W2GaC in R3m, rhombohedral, +1.2% biaxial strain in the (0001) plane | PBEsol | volume per atom: 13.1 Å³/atom
rhombohedral BTO, +1% uniaxial strain along [11-20] | r2SCAN | volume per atom: 13.0 Å³/atom [measured: unstrained BaTiO3 (R3m): volume 12.85 Å³/atom (diffraction)]
GaAl3PN3 in Pm, monoclinic | PET-OMAD-S (machine-learned potential) | volume per atom: 12.6 Å³/atom
GaAl3As2Bi2 in Cm | HSE06 | volume per atom: 27.1 Å³/atom
Ru3RhSn8 in P422, +2% biaxial strain in the (100) plane | HSEsol+SOC | volume per atom: 19.3 Å³/atom
Ca4S3Se in P4/mmm, tetragonal | TM | volume per atom: 23.6 Å³/atom
BaSr2CoSi2O8 in P-3m1, trigonal | CAM-B3LYP (remark: doubtful: the result may have an error that comes from the set-up or the analysis) | volume per atom: 13.3 Å³/atom
KTaO3 in Pm-3m, +1% uniaxial strain along [111] | LDA | volume per atom: 12.4 Å³/atom [measured: unstrained KTaO3 (Pm-3m): volume 12.69 Å³/atom (298 K, diffraction)]
SrPdSb in P-6m2, +1% uniaxial strain along [1-100] | HSE06 | volume per atom: 27.6 Å³/atom
Sc3Zn4Si2 in P-62m | HSE12s | volume per atom: 16.8 Å³/atom
IrRhZnSi in F-43m, cubic | r²SCAN-L | volume per atom: 13.2 Å³/atom
Hf6PtAl2 in P-62m, hexagonal | r2SCAN | volume per atom: 20.1 Å³/atom